Calculated properties

formula, space group, system, functional, result, observed
TiAl3-type Pd3In, I4/mmm, "Pb substituting for In, 1 in 8", r²SCAN, a-axis lattice constant 4.131 angstrom; lattice parameter c 7.542 angstrom; average distance from the impurity site to the 12 nearest atoms 2.863 angstrom; ΔV_atom/V_atom 0.633 %, -
beta-Ti₃Au, -, "Ni substituting for Au, 25% Ni doping", r²SCAN, a-axis lattice constant 5.045 angstrom; average distance from the impurity site to the 12 nearest atoms 2.776 angstrom; ΔV_atom/V_atom -2.303 %, -
Nb2Se, -, "Sb substituting for Nb (13-fold site) in a sheet, 1 in 16", r²SCAN, a-axis lattice constant 3.435 angstrom; separation of the outermost nuclei along the surface normal 7.191 angstrom; average distance from the impurity site to the 13 nearest atoms 3.064 angstrom; per-atom area change ΔA/A_0 2.525 %, -
Ca₆PdSb₂, "P6̄2m, hexagonal", "As substituting for Sb, 1-in-6 replacement", r²SCAN, a-axis lattice constant 8.261 angstrom; lattice parameter c 4.526 angstrom; average distance from the impurity site to the 9 nearest atoms 3.243 angstrom; ΔV_atom/V_atom -1.666 %, -
PdNiSb₄, "P2₁/c, monoclinic", -, r²SCAN, a-axis lattice constant 6.404 angstrom; b 6.399 angstrom; lattice parameter c 6.394 angstrom; theoretical density 8.266 g/cm3; mean nearest-neighbour distance 2.600 angstrom; angle between the a and c axes of the conventional cell 90.43 degrees, -
Ti2RuNiGe2, Pmn21, "In substituting for Ge (next to 1 Ni, 3 Ru and 5 Ti), 1 in 8", r²SCAN, a-axis lattice constant 3.869 angstrom; b 6.308 angstrom; lattice parameter c 7.318 angstrom; average distance from the impurity site to the 9 nearest atoms 2.714 angstrom; ΔV_atom/V_atom 2.526 %, -
Mg7Pt2Au2, Imm2, "Li substituting for Mg (next to 1 Au, 8 Mg and 3 Pt), 4.76% Li", r²SCAN, a-axis lattice constant 4.277 angstrom; b 12.57 angstrom; lattice parameter c 7.347 angstrom; average distance from the impurity site to the 12 nearest atoms 2.918 angstrom; ΔV_atom/V_atom -1.093 %, -
RbICl, P-1, "K substituting for Rb, 1 in 10", PBEsol, a-axis lattice constant 4.561 angstrom; b 4.586 angstrom; lattice parameter c 11.57 angstrom; average distance from the impurity site to the 5 nearest atoms 3.158 angstrom; ΔV_atom/V_atom -0.828 %, -
MoTaS4, P-6m2, "P substituting for S (next to 3 Mo), 1 in 16", r2SCAN+rVV10, a-axis lattice constant 3.266 angstrom; lattice parameter c 12.20 angstrom; average distance from the impurity site to the 3 nearest atoms 2.414 angstrom; ΔV_atom/V_atom -0.302 %, -
BaSe₃, "Cmcm, orthorhombic", -, HSE06, a-axis lattice constant 8.537 angstrom; b 10.79 angstrom; lattice parameter c 5.991 angstrom, -
Cd₂SnSe₄, "I4̄2m, tetragonal", "Sb substituting for Se, 1-in-20 replacement", HSE06, a-axis lattice constant 6.174 angstrom; lattice parameter c 11.32 angstrom; average distance from the impurity site to the 3 nearest atoms 2.799 angstrom; ΔV_atom/V_atom 1.240 %, -
columbite TiO₂, -, "Re substituting for Ti, 1-in-8 replacement", HSE06, a-axis lattice constant 4.533 angstrom; b 5.510 angstrom; lattice parameter c 4.921 angstrom; average distance from the impurity site to the 6 nearest atoms 2.001 angstrom; ΔV_atom/V_atom 1.337 %, -
L10 CoPt, -, "In substituting for Pt, 1-in-16 replacement", r²SCAN, a-axis lattice constant 2.687 angstrom; lattice parameter c 3.740 angstrom; average distance from the impurity site to the 12 nearest atoms 2.734 angstrom; ΔV_atom/V_atom 1.167 %, -
wurtz-stannite MgCu₂SiSe₄, -, "Co substituting for Cu, 1-in-8 replacement", HSE06, a-axis lattice constant 7.975 angstrom; b 6.842 angstrom; lattice parameter c 6.551 angstrom; average distance from the impurity site to the 4 nearest atoms 2.455 angstrom; ΔV_atom/V_atom 0.178 %, -
Cu2SiSe4, I-42m, -, r²SCAN, a-axis lattice constant 5.436 angstrom; lattice parameter c 10.46 angstrom, -
HfSn₃Se₈, "P1̄, triclinic", "S substituting for Se (site 1 of 4), 1-in-16 replacement", rVV10, a-axis lattice constant 3.882 angstrom; b 6.833 angstrom; lattice parameter c 12.66 angstrom; average distance from the impurity site to the 3 nearest atoms 2.702 angstrom; ΔV_atom/V_atom -0.413 %, -
MoN, P63/mmc, "Fe substituting for Mo (site 2 of 2), 1 in 16", PBEsol, a-axis lattice constant 2.825 angstrom; lattice parameter c 11.26 angstrom; average distance from the impurity site to the 6 nearest atoms 2.142 angstrom; ΔV_atom/V_atom -0.624 %, -
MnPd2Sn, Fm-3m, -, r²SCAN, a-axis lattice constant 6.390 angstrom; theoretical density 9.837 g/cm3; mean nearest-neighbour distance 2.767 angstrom; separation of the closest pair of atoms 2.767 angstrom, "a = 6.383 Å (polycrystal, X-ray diffraction)"
chalcopyrite CuBSe₂, -, "Ta substituting for Cu, 1-in-8 replacement", r²SCAN, a-axis lattice constant 5.311 angstrom; lattice parameter c 9.776 angstrom; average distance from the impurity site to the 4 nearest atoms 2.448 angstrom; ΔV_atom/V_atom 1.960 %, -
layered hexagonal MgMoN₂, -, -, HSE06, a-axis lattice constant 2.891 angstrom; lattice parameter c 10.49 angstrom, "a = 2.911, c = 10.55 Å (298 K, diffraction)"
PtAuGa₂, "P3̄m1, trigonal", -, r²SCAN, a-axis lattice constant 3.912 angstrom; lattice parameter c 5.397 angstrom, -
TiPdSi, P-62m, "Ta substituting for Ti, 1 in 9", r²SCAN, a-axis lattice constant 6.406 angstrom; lattice parameter c 3.736 angstrom; average distance from the impurity site to the 11 nearest atoms 2.823 angstrom; ΔV_atom/V_atom 0.161 %, -
MoAl₄, "Cm, monoclinic", "Bi substituting for Al (site 1 of 7), 4.17% Bi doping", r²SCAN, a-axis lattice constant 5.292 angstrom; b 17.80 angstrom; lattice parameter c 5.239 angstrom; average distance from the impurity site to the 13 nearest atoms 2.998 angstrom; ΔV_atom/V_atom 2.212 %, -
Mg₇Sb, "P6̄m2, hexagonal", -, r²SCAN, a-axis lattice constant 6.274 angstrom; lattice parameter c 5.309 angstrom, -
Cu₂CdIn₂Se₅, "P1, triclinic", -, r²SCAN, a-axis lattice constant 4.162 angstrom; b 5.856 angstrom; lattice parameter c 11.02 angstrom, -
chalcopyrite-type CuPN₂, -, "Re substituting for P, 1-in-10 replacement", HSE06, a-axis lattice constant 4.483 angstrom; lattice parameter c 7.858 angstrom; average distance from the impurity site to the 4 nearest atoms 1.898 angstrom; ΔV_atom/V_atom 2.786 %, -
Ti3AlC, R-3m, "Cr substituting for Al, 1 in 7", r²SCAN, a-axis lattice constant 5.886 angstrom; lattice parameter c 7.212 angstrom; average distance from the impurity site to the 12 nearest atoms 2.878 angstrom; ΔV_atom/V_atom -0.293 %, -
Ti, P6/mmm, "La substituting for Ti (14-fold site), 5.56% La", r²SCAN, a-axis lattice constant 4.637 angstrom; lattice parameter c 2.874 angstrom; average distance from the impurity site to the 14 nearest atoms 3.094 angstrom; ΔV_atom/V_atom 4.840 %, -
BaZrO₃, "I4/mcm, tetragonal", "Ca substituting for Zr, 25% Ca doping", r²SCAN, a-axis lattice constant 5.993 angstrom; lattice parameter c 8.590 angstrom; average distance from the impurity site to the 6 nearest atoms 2.278 angstrom; ΔV_atom/V_atom 3.743 %, -
stannite-type Cu₂CdSnTe₄, -, -, r²SCAN, a-axis lattice constant 6.260 angstrom; lattice parameter c 12.36 angstrom, "a = 6.198, c = 12.256 Å (stannite, 300 K)"
Y₅Si₃, "P6₃/mcm, hexagonal", "Cd substituting for Si, 16.7% Cd doping", r²SCAN, a-axis lattice constant 8.519 angstrom; lattice parameter c 6.468 angstrom; average distance from the impurity site to the 11 nearest atoms 3.271 angstrom; ΔV_atom/V_atom 2.864 %, -
Sr₃Pd₄Sb₄, "Pmmm, orthorhombic", -, r²SCAN, a-axis lattice constant 4.512 angstrom; b 4.631 angstrom; lattice parameter c 13.44 angstrom, -